* Mg3STe2 in Imm2, no. 44: DFT-PBEsol (remark: without LO-TO splitting) highest zone-center phonon frequency 325 cm-1
* K4SSe3 in P3m1, no. 156: DFT-PBEsol elastic constant C13 8.16 GPa, elastic constant C33 19.33 GPa, elastic constant C44 10.09 GPa, Poisson's ratio (Hill average) 0.261, longitudinal speed of sound in a polycrystal 3.238 km/s, transverse speed of sound in a polycrystal 1.843 km/s
* AlGaSb2 in Pmc2_1, no. 26: BLYP hole mass (harmonic mean over directions) 0.107 m_e
* CNTi2V2 in Pm, no. 6: r²SCAN+D3(BJ) volume 11.4 Å³/atom
* Al2GaInN3Sb in Pm, no. 6: WC calculated band gap 0.00 eV
* CoNbSi2 in P4/nmm, no. 129: PET-OMat-S (machine-learned potential) formation energy -0.54 eV/atom
* IPb2Sb in R-3m, no. 166: PET-OMAD-S (machine-learned potential) volume 34.6 Å³/atom
* Al2Ni3As in R-3m: DFT-r2SCAN calculated band gap 0.00 eV
* Nb2Ta3Zn in P4/mmm, no. 123: DFT-PBEsol lowest optical phonon at the zone centre (negative if imaginary) 79.59 cm⁻¹, resistivity from phonons at 300 K (in the basal plane) 19.29 μΩ cm, resistivity from phonons at 300 K (along c) 51.80 μΩ cm, electron-phonon coupling constant λ 0.685, electrons' mean free path at 300 K 3.687 nm
* PbS2Sn in Pm, no. 6: LDA (VWN) calculated smallest direct gap 0.935 eV
* Fe3Al in Fm-3m, +1% biaxial strain in the (001) plane: SevenNet-0 (machine-learned potential) energy relative to the unstrained cell 0.763 meV/atom, mean in-plane stress, positive in tension 1.060 GPa
* Al8P5Sb3 in Pm, no. 6, (010) plane strained biaxially by +2.25%, remaining dimensions unchanged: B1WC calculated smallest direct gap 1.257 eV
* F6SnSr in P312, no. 149: DFT-r2SCAN static dielectric constant 6.0
* In2S2Se in R-3m, no. 166: DFT (LDA) formation energy -0.59 eV/atom
* BBe2F2KO3 in R32, no. 155: DFT-PBEsol lowest optical phonon at the zone centre (negative if imaginary) 77.99 cm⁻¹, mean electronic relative permittivity 2.221, long-wavelength refractive index (mean over directions) 1.490, birefringence (extraordinary less ordinary index) -0.091; vs experimental value: refractive index 1.492 (at 400 nm, in the basal plane), size of the birefringence 0.088 (at 400 nm, optically negative)
* FMg2N in R-3m, no. 166: DFT-PBEsol bulk modulus 100 GPa